formula; space group; case; method; theoretical energy band gap [eV]; experiment
Ba4CaO5; I4/m; -; HSEsol+SOC; 3.29; -
Ge2S3; R-3; uniaxial strain ε = +2% along [0001]; hybrid DFT (HSE06); 0.91; -
Ti6Nb2VZn3; Cmmm; ε_biax = -1.2% in the (001) plane; r2SCAN+SOC; 0.00; -
Mo4CuGa; I422; with the lattice vectors of Ta4CuGa; TPSS; 0.00; -
BeCd3S2Te2; Fmm2; -; hybrid DFT (HSE06); 1.61; -
HfTi2GeO8; Pmmm; -; hybrid DFT (HSE06); 2.94; -
Hf2GaBi3; P-4m2; -; r2SCAN+SOC; 0.00; -
BZO (BaZrO3); R-3; -; hybrid DFT (HSE06); 5.88; BaZrO3 (cubic perovskite, Pm-3m): band gap = 4.74 eV (UV-visible transmittance)